First-principles data

[LDA] BiF₃ [#194]: volume = 13 Å³ per atom [experimental value: BiF3 (Fm-3m): volume = 12.09 Å³/atom (295 K, diffraction)]